First-principles data

| Compound | Space group | System | experiment | Method | Remark | Result |
|---|---|---|---|---|---|---|
| B2Co3Lu | P6/mmm | - | Debye temperature 476 K (calorimetric, specific heat) | PBE | - | longitudinal sound velocity 6.34 km s⁻¹; transverse sound velocity 3.67 km s⁻¹; Debye temperature 550 K |
| Cr2N | P-31m | - | - | BEEF-vdW | in its own antiferromagnetic order | net spin moment 0.0 Bohr magnetons per atom |
| CaNb2O6 | Pbcn | - | - | SCAN | - | computed direct gap Eg^dir 4.26 eV |
| cubic perovskite Cl3MnTl | - | - | - | MS2 | - | E_f -1.2 eV atom⁻¹ |
| hcp Zn | P63/mmc | - | C33 61.6 GPa, C44 38.3 GPa (hcp), C66 63 GPa (single crystal) | r²SCAN+D3 | - | elastic stiffness coefficient c33 79.8 GPa; elastic stiffness coefficient c44 52.4 GPa; elastic stiffness coefficient c66 80.0 GPa |
| F12H24N6O12S3Sb4 | P3 | - | - | revPBE+D3 | - | computed direct gap Eg^dir 4.22 eV |
| monoclinic GaTe | - | - | band gap 1.8 eV (layered, 0 K) | OFR2 | - | computed E_gap 1.2 eV |
| zircon-type ErO4V | - | - | - | rVV10 | - | E_f -3.2 eV atom⁻¹ |
| 1T-CrTe2 | P-3m1 | - | - | LDA | - | longitudinal sound velocity 3.39 km s⁻¹; transverse sound velocity 1.87 km s⁻¹; Debye temperature 214 K |
| EuLiPSe4 | Ama2 | - | band gap 2.0 eV | rVV10 | - | computed E_gap 0.1 eV |
| monoclinic ClKO3 | P21/m | - | band gap 8.0 eV (reflection and photoemission yield spectra) | HSEsol | - | computed direct gap Eg^dir 7.30 eV |
| 2H-WSe2 | P63/mmc | on the r2SCAN+rVV10 structure | band gap 1.3 eV (2H, time-resolved ARPES) | G0W0 and the Wannier-Mott model, for the lowest exciton, which may be dark or indirect | estimated for the indirect exciton, with the direct one at 1.89 eV, and with the binding by the Wannier–Mott model | computed Eg^opt 1.43 eV |
| CsHgSe3Y | Cmcm | - | a = 4.223, b = 15.839, c = 10.997 Å (153 K, diffraction, on the paper's own axes) | rev-vdW-DF2 | - | cell length a 4.244 Å; cell parameter along the b axis 15.829 Å; unit cell dimension c 11.028 Å |
| cubic CoSe2 | - | - | formation enthalpy -105.5 kJ/mol (298.15 K, selected mean of calorimetric and electrochemical cell values) | vdW-DF2 | - | E_f -0.2 eV atom⁻¹ |
| Cl2NbS2 | C2/m | - | volume 21.75 Å³/atom (diffraction) | RPBE | it relaxed far from the starting structure | average volume per atom 29 Å^3/atom |
| rhodochrosite (CMnO3) | - | - | formation enthalpy -1.853 eV/atom (rhodochrosite, 298.15 K) | rVV10 | - | E_f -1.5 eV atom⁻¹ |